Calculated properties

With PET-MAD-S 1.6 (machine-learned potential), we obtain for monoclinic TaNb2VO10 in No. 6 (uniaxial strain ε = +1% along [010]) a strain energy of 0.765 meV/atom and a stress along the uniaxial loading direction (positive for tension) of 1.897 GPa. Calculations on orthorhombic Fe5Co3PtNi in No. 38 ((001) plane strained biaxially by +2%, remaining dimensions unchanged) with DFT-PBEsol yield a net spin moment of 1.88 Bohr magnetons per atom. Calculations on hexagonal Ge3Si3N8 in No. 174 (-1.5% (0001) biaxial strain) with HSE06@PBE yield a theoretical electronic band gap of 4.78 eV. In experiments on TaSe2 (P-3m1), the density is 8.569 g/cm³ (1T) and a = 3.477, c = 6.272 Å (1T). Calculations on 1T-TaSe2 in P-3m1 with PBE+D3(BJ) yield a ρ_calc of 8.924 g/cm^3, a mean NN distance of 2.596 Å, a lattice constant a of 3.442 Å, a c lattice constant of 6.147 Å and a Ta-site bond length averaged over the 6 nearest neighbours of 2.596 Å. Calculations on Ba2TiSnO6 in P4/mmm (at 16 GPa) with PBE+U yield a theoretical min. direct gap of 3.585 eV. Calculations on CuAu-ordered GaAlN2 with hybrid DFT (HSE06) (remark: doubtful: the result may owe much to the strain of another method's geometry) yield a theoretical min. direct gap of 4.431 eV. Calculations on rock-salt LaP in No. 225 (-3% (001) biaxial strain) with DFT-PBEsol (remark: without LO-TO splitting) yield an ω_max(Γ) of 220 1/cm. With DFT-PBE, we obtain for W3MoO12 in P4 an electron effective mass of 0.23 m0. With PET-OMat-S (machine-learned potential), we obtain for CdHg3SeTe3 in P4/mmm a B_0 of 48 GPa. With PBE+U, we obtain for NaVOF3 in C2/m a maximum local spin moment of 1.090 Bohr magnetons. Calculations on FeCr2S2Se2 in C2/m with DFT-PBE yield a D(E) averaged from about 0.2 eV below to about 0.2 eV above E_F of 0.547 states/eV per atom, a spin polarisation near the Fermi level of 82.51 % and a maximum local spin moment of 2.992 Bohr magnetons. With MS2, we obtain for trigonal NaLiS2 in No. 156 (P3m1-type order, 75% pairs of dissimilar atoms) (remark: doubtful: it includes the strain energy of another functional's geometry) an energy relative to the P3m1 ordering with 50% unlike pairs of -15.90 meV/atom. Measurements on FePt (P4/mmm) find an ordered moment of 2.8 μB (for Fe, by neutron diffraction, on a bulk sample). With DFT (LDA), we obtain for L10 FePt in P4/mmm (+1.5% biaxial strain in the (001) plane) a D(E) averaged from about 0.2 eV below to about 0.2 eV above E_F of 0.706 states/eV per atom, a mean Fermi velocity ⟨v_F⟩ of 4.688 10⁵ m/s, a spin polarisation near the Fermi level of -26.17 %, a maximum local spin moment of 2.721 Bohr magnetons, a strain energy of 6.190 meV/atom and an avg. in-plane stress (+ = tension) of 5.020 GPa. Experimentally, unstrained SiC (6H, P63mc) has a hole mass of 1 m_e. Calculations on 8H-SiC in No. 186 (-1.5% (10-10) biaxial strain) with GFN1-xTB (tight binding) yield a directionally averaged hole effective mass (harmonic mean) of 0.837 m0, a strain energy of 7.328 meV/atom and an avg. in-plane stress (+ = tension) of -7.056 GPa. With DFT-PBEsol, we obtain for tetragonal PbSi4 in No. 119 a D(E) averaged from about 0.2 eV below to about 0.2 eV above E_F of 0.090 states/eV per atom. With HSE06@PBE, we obtain for rhombohedral Sr3MgPtO6 in No. 167 (uniaxial strain ε = -0.8% along [1-100]) a theoretical electronic band gap of 4.59 eV. With DFT-PBEsol, we obtain for trigonal Ga2AlP2As in No. 156 (under 6 GPa) a theoretical electronic band gap of 1.23 eV. Calculations on an isolated sheet of WNbS3Se (in-plane uniaxial ε = -0.75%, ⊥ shortest lattice translation) with DFT (r2SCAN) yield a D(E) averaged from about 0.2 eV below to about 0.2 eV above E_F of 0.477 states/eV per atom. As measured, ZnS (F-43m) has a volume of 19.84 Å³/atom (diffraction). Calculations on zinc-blende ZnS in No. 216 with DFT-PBEsol yield a cell volume per atom of 19.2 Å³ per atom. Calculations on tetragonal Pb2FeBiO6 in No. 123 with PET-OMat-S (machine-learned potential) yield a softest optical mode frequency at q = 0 (negative if unstable) of -115.3 1/cm. With DFT-PBEsol, we obtain for InGa3Al2N6 in Cm (+2% uniaxial strain along [010]) a maximum first-shell bond length around aluminum of 1.956 Å and a mean strain normal to the load axis of -0.513 %. With SevenNet-l3i5 (machine-learned potential), we obtain for cubic La2TiVS6 in No. 225 (remark: without LO-TO splitting) an ω_max(Γ) of 460 1/cm. With DFT (LDA), we obtain for rhombohedral Al4As3Sb in No. 160 a theoretical min. direct gap of 0.864 eV. Calculations on rhombohedral Ga3Al2As4Sb in No. 160 (+2.4% (0001) biaxial strain) with DFT (LDA) yield a cell volume per atom of 24.2 Å³ per atom. With WC, we obtain for Ba2TiPbO6 in P4/mmm a theoretical min. direct gap of 0.869 eV. With MACE-MPA-0 (machine-learned potential), we obtain for monoclinic WMo7 in No. 10 a cell volume per atom of 15.7 Å³ per atom. With DFT (r2SCAN), we obtain for orthorhombic Si3GeSn2 in No. 44 (uniaxial strain ε = +1.6% along [001]) a maximum first-shell bond length around germanium of 2.613 Å. When unstrained CdGeO3 (C2/c) is measured, the volume is 13.41 Å³/atom (diffraction). With DFT-PBEsol, we obtain for CdGeO3 in R-3c (+1% biaxial strain in the (0001) plane) a cell volume per atom of 10.5 Å³ per atom. With SevenNet-0 (machine-learned potential), we obtain for orthorhombic Al3B5C in No. 38 (remark: without LO-TO splitting) an ω_max(Γ) of 1044 1/cm. With DFT-PBEsol, we obtain for monoclinic Sn2Si4C3Ge3 in No. 8 (-2.4% (010) biaxial strain) a D(E) averaged from about 0.4 eV below to about 0.4 eV above E_F of 0.107 states/eV per atom, a strain energy of 15.07 meV/atom and an avg. in-plane stress (+ = tension) of -6.157 GPa. With SCAN, we obtain for monoclinic CoCuAl5 in No. 8 (+1% (010) biaxial strain) a D(E) averaged from about 0.2 eV below to about 0.2 eV above E_F of 0.416 states/eV per atom. With DFT-PBEsol, we obtain for trigonal Ge5Si in No. 156 (-2% (0001) biaxial strain) a theoretical electronic band gap of 0.20 eV.